Computed values

Task: estimate the r2SCAN result for PrRe2C2 (space group #70).
Answer: volume per atom 14.5 Å³/atom

Task: estimate the r2SCAN result for YPaS2 (space group #166).
Answer: volume per atom 21.0 Å³/atom

Q: What does r2SCAN+rVV10 give for NaTh3Bi2Sb2 (space group R-3m)?
A: The volume per atom is 33.6 Å³/atom.

Task: estimate the r2SCAN result for Pd3InH (space group #221).
Answer: volume per atom 13.2 Å³/atom

Task: estimate the r2SCAN result for Pt5TlP (space group P4/mmm).
Answer: volume per atom 16.1 Å³/atom

Task: estimate the optB86b-vdW result for Sn3O4 (space group #12).
Answer: volume per atom 16.6 Å³/atom

Task: estimate the r2SCAN result for geikielite (MgTiO3) (space group #148).
Answer: volume per atom 10.2 Å³/atom
In the lab, MgTiO3 (R-3) shows a volume of 10.26 Å³/atom (diffraction).

Task: estimate the r2SCANh result for RbTaOCl4 (space group P4).
Answer: volume per atom 27.1 Å³/atom

Task: estimate the r2SCAN result for Li7Cu4Si4 (space group #215).
Answer: volume per atom 12.8 Å³/atom

Task: estimate the r2SCAN+rVV10 result for NaInTeSe (space group Fmmm).
Answer: volume per atom 28.1 Å³/atom

Task: estimate the r2SCAN result for NbCuP2 (space group #122).
Answer: volume per atom 19.9 Å³/atom

Q: What does r2SCAN give for KCd(NO2)3 (space group R3)?
A: The volume per atom is 13.7 Å³/atom.
As measured, it has a volume of 13.80 Å³/atom (diffraction).

Q: What does r2SCAN give for Li2YInO4 (space group #119)?
A: The volume per atom is 11.7 Å³/atom.

Task: estimate the r2SCAN result for Au3TlGe (space group #38).
Answer: volume per atom 22.4 Å³/atom

Task: estimate the r2SCAN result for Sr2LaNbO6 (space group R3).
Answer: volume per atom 15.3 Å³/atom

Q: What does r2SCAN+rVV10 give for KBr2Cl (space group #10)?
A: The volume per atom is 34.7 Å³/atom.

Task: estimate the r2SCAN result for PdGe2 (space group #64).
Answer: volume per atom 17.4 Å³/atom

Q: What does r2SCAN give for ZrTaTcOs (space group #216)?
A: The volume per atom is 16.6 Å³/atom.

Q: What does r2SCAN+rVV10 give for Bi2GeSe4 (space group R3m)?
A: The volume per atom is 27.3 Å³/atom.

Q: What does r2SCAN give for Zr2CBi (space group #194)?
A: The volume per atom is 18.8 Å³/atom.

Task: estimate the r2SCAN+U+rVV10 result for NaMnCl3 (space group R-3).
Answer: volume per atom 22.9 Å³/atom
Experiment gives it a volume of 23.36 Å³/atom (diffraction).

Q: What does r2SCAN give for BaCu4As2 (space group #166)?
A: The volume per atom is 17.9 Å³/atom.
As measured, it has a volume of 18.09 Å³/atom (diffraction).

Q: What does r2SCAN+rVV10 give for Re2Cu8Al5 (space group #139)?
A: The volume per atom is 12.6 Å³/atom.

Task: estimate the PBEsol result for Zr2Ga (space group P63/mmc).
Answer: volume per atom 19.3 Å³/atom
Experiment gives Zr2Ga (I4/mcm) a volume of 20.39 Å³/atom (diffraction).